Computed values

Formula, Space group, System, Theory, Remark, Result, experiment
Br3 Cl1 F4 Rb2 Sc2, "I4mm, #107", "(001) biaxial strain, ε = -3%", DFT (PBEsol), -, "lowest optical-branch frequency at the BZ center (negative for an imaginary mode) -89.90 1/cm; relative permittivity ε_r (electronic contribution, averaged over directions) 3.046; n_∞ (orientational average) 1.745; birefringence n_∥ − n_⊥ relative to the optic axis 0.187", -
NaCP, Cc, -, PET-OMat-S (machine-learned potential), -, G_VRH 3.94 GPa; E_Hill 10.19 GPa; highest Γ-point phonon frequency of the simulation cell 1203 1/cm; Poisson's ratio ν_H in the Hill approximation 0.293; aggregate compressional wave velocity V_P 2.943 km/s; transverse elastic wave velocity in the polycrystal 1.593 km/s, -
In1 Ni1 O2, "C2/m, #12", -, PET-OMat-S (machine-learned potential), doubtful: it relaxed to a cell whose proportions differ from the given one's by over 8%, highest Γ-point phonon frequency of the simulation cell 571.0 1/cm, -
Al2 Ga1 N3, "Imm2, #44", under 10 GPa pressure, HSE06+BSE, -, n_BSE(589 nm) 2.257, "Al2 Ga1 N3 (alloy, P63mc): refractive index 2.211 (film, along c, prism coupling at 632.8 nm)"
Ag1 Ca2, "I4/mcm, #140", -, r²SCAN+rVV10, -, average volume per atom 30.5 Å³/atom, -
B2 TiCu, Pm-3m, on the lattice of TiRu, AM05+SOC, -, calculated bandgap 0.00 eV, -
SrLa2ZrO6, R-3, -, SevenNet-l3i5 (machine-learned potential), -, bulk modulus B_0 92 GPa, -
Lu2C3N6, C2/m, on the lattice of Y2C3N6, DFT (PBEsol), -, calculated minimum direct band gap 2.618 eV, -
As1 Ca1 Li1, "P63/mmc, #194", -, EV93, -, m_h* (harmonic average over directions) 0.247 m0, -
Cs3KAg2P2, Pm, -, r2SCAN meta-GGA, -, lattice parameter along the a axis 6.557 Å; b 6.233 Å; lattice constant c 6.872 Å; crystal density 4.424 g/cm3; average nearest-neighbor distance ⟨d_NN⟩ 3.026 Å; interaxial angle β in the conventional cell 107.0 deg, -
In4P2AsSb, P3m1, -, PET-OMat-S (machine-learned potential), -, "lowest optical-branch frequency at the BZ center (negative for an imaginary mode) 28.55 1/cm; average κ_L at 300 K 7.036 W m-1 K-1; κ_L (⊥ c, 300 K) 7.755 W m-1 K-1; phonon thermal conductivity along the c-axis at 300 K 5.599 W m-1 K-1; direction-averaged lattice contribution to the thermal conductivity at 300 K with every element isotopically pure 7.051 W m-1 K-1", -
C1 Sb1 Ta6, "R-3, #148", -, DFT (PBEsol), -, D(E) averaged from about 0.2 eV below to about 0.2 eV above E_F 0.708 states/eV per atom; G_VRH 23.55 GPa; E_Hill 68.06 GPa; elastic constant C11 281.8 GPa; elastic constant C12 180.1 GPa; elastic constant C13 158.7 GPa, -
As1 P5, "Cm, #8", -, vdW-DF3-opt2, -, ΔH_f 0.03 eV per atom, -
Cu1 Ge1 Sb1, "P213, #198", -, mBEEF, -, D(E) averaged from about 0.4 eV below to about 0.4 eV above E_F 0.442 states/eV per atom, -
S1 Se5 Zr3, "P3m1, #156", under 2 GPa pressure, HSE06+D3(BJ), -, calculated minimum direct band gap 1.548 eV, -
Ga4 S3 Se2 Te1, "Cm, #8", -, r2SCAN meta-GGA, -, average volume per atom 27.2 Å³/atom, -
ordered In0.5Ga0.5S, "P21/m, #11", -, r2SCAN meta-GGA, -, m_h* (harmonic average over directions) 0.751 m0, -
Pt1 Ru2, "Immm, #71", -, r²SCAN+D3(BJ)-ATM, -, average volume per atom 14.0 Å³/atom, -
Fe1 In1 La2 O6, "R-3, #148", -, LDA+U, not the ground state, calculated bandgap 1.84 eV, -
Be1 Mg1 P4 Pb2, "I-4, #82", -, PET-OMAD-S (machine-learned potential), without LO-TO splitting, top zone-centre optical mode 555 1/cm, -
Ga1 Mg1 Se2 Te2 Tl1, "C2, #5", shear strain of +1.5% between the [001] and [010] directions, r²SCANh, -, calculated bandgap 1.30 eV, -
BaZrO3, Cmmm, -, DFT (PBEsol), -, ΔH_f -3.28 eV per atom, "BaZrO3 (cubic perovskite, Pm-3m): formation enthalpy -1779 kJ/mol (powder, 298.15 K, bomb calorimetry)"
Bi1 F3, "Cmcm, #63", -, evGW0@PBEsol, -, calculated minimum direct band gap 7.262 eV, -
Ag1 In1 Pt2, "P4/mmm, #123", -, DFT-LDA, -, ΔH_f -0.33 eV per atom, -